Simulation summary

compound; symmetry; system; method; result; experiment
cubic Ru2ZrSi; Fm-3m, cubic; -; r2SCAN+rVV10; ΔEf -0.80 eV/atom; -
monoclinic MgAgSb; C2/m, monoclinic; -; r2SCAN; volume 22.7 A^3/atom; MgAgSb (I-4c2): volume 22.27 Å³/atom (diffraction)
α-HfNI; -; -; HSE06; calculated band gap 2.62 eV; -
triclinic C5H3N2Cl5; P1, triclinic; -; r2SCAN+D4; magnetic moment per atom 0.00 μB per atom; -
tetragonal double perovskite Sr2CoIrO6; -; -; r2SCAN; "maximum atomic magnetic moment μ_max 2.80 μ_B; net magnetization 0.58 T; absolute value of the spin polarization at EF 100 %"; -
TlPb2ScS4; Cmmm; -; HSE06; calculated band gap 0.96 eV; -
trigonal MgSiF6; P312, trigonal; -; HSE06; calculated band gap 10.13 eV; -
Li2AgCuF6; R-3; -; r2SCAN; volume 12.0 A^3/atom; -
triclinic ZrNbI5; P-1, triclinic; gap: HSE06, wavelength: 589, thickness: 500; r2SCAN+D4 with independent particles and HSE06's gap, at long wavelengths; "n(0) (IPA) 2.73; independent-particle birefringence Δn in the long-wavelength limit 0.642"; -
tetragonal Li7Ti2Ag6; I4/mmm, tetragonal; -; PBEsol; volume 15.9 A^3/atom; -
monoclinic NaSiBO4; Pc, monoclinic; -; PBE; volume 11.1 A^3/atom; NaSiBO4 (P63): volume 10.25 Å³/atom (diffraction)
orthorhombic PbTaBO5; Cmcm, orthorhombic; -; the learned potential PET-MAD, at its own relaxed structure and not DFT's; "equilibrium volume predicted by a machine-learned interatomic potential 14.66 A^3/atom; formation energy from a machine learning potential at its own optimized geometries -2.409 eV/atom; ML-potential decomposition energy (negative if stable, all structures relaxed with the same potential) 157 meV atom⁻¹"; -
anti-Ruddlesden-Popper Ca4Sb2O; I4/mmm, tetragonal; -; r2SCAN+rVV10; "Fröhlich electron–LO-phonon coupling constant α for the conduction band 1.01; large-polaron binding energy Ep (electrons) 28.6 meV; large-polaron mass m_pol (electrons) 0.295 m_0; Fröhlich αh 1.16; large hole polaron binding energy 33.4 meV; large-polaron mass m_pol (holes) 0.481 m_0"; -
RbCuO2; Cmcm; -; r2SCAN; volume 19.4 A^3/atom; volume 19.50 Å³/atom (diffraction)
cubic LaCu4Fe3O12; Im-3, cubic; -; r2SCAN; "maximum atomic magnetic moment μ_max 2.92 μ_B; net magnetization 0.42 T; absolute value of the spin polarization at EF 58 %; FM stabilisation energy against the most favourable competing order 25 meV per magnetic atom"; -
tetragonal MnGa2Se4; I-4, tetragonal; -; r2SCAN; "D_calc 4.81 g/cm³; energy above the convex hull of competing phases -16 meV atom⁻¹; cohesion energy 3.51 eV/atom"; -
orthorhombic TaV2PN; Cmcm, orthorhombic; -; r2SCAN; "G-modulus 113 GPa; Young's modulus 294 GPa"; -
rhombohedral BaPdF6; R-3m, rhombohedral; gap: HSE06, wavelength: 589, thickness: 500; r2SCAN+rVV10 with independent particles and HSE06's gap, at 589 nm; "refractive index at 589 nm 1.76; optical birefringence at 589 nm 0.060"; -
monoclinic Ti3O4; P2_1/m, monoclinic; -; PBE; magnetic moment per atom 0.00 μB per atom; -
monoclinic FrFeSn2O6; P2/m, monoclinic; -; r2SCAN+U; volume 18.8 A^3/atom; -
BaZrTeSe2; Pnma; -; r2SCAN+D3; volume 29.8 A^3/atom; -
tetragonal MgRu2O6; P4_2/mnm, tetragonal; -; r2SCAN; magnetic moment per atom 0.00 μB per atom; -
Fr2CsTe2; R-3m; -; r2SCAN+rVV10; ΔEf -1.12 eV/atom; -
tetragonal VOF2; P4/nmm, tetragonal; -; r2SCAN+rVV10; "D_calc 3.19 g/cm³; energy above the convex hull of competing phases 44 meV atom⁻¹; cohesion energy 5.38 eV/atom"; VOF2 (phase not stated): density 3.396 g/cm³ (293 K, pycnometry)